{"formula": "Cu", "sg": "No. 225", "xc": "PBE", "average volume per atom [Å3/atom]": 12.0, "observed": "volume 11.81 Å³/atom (diffraction)"}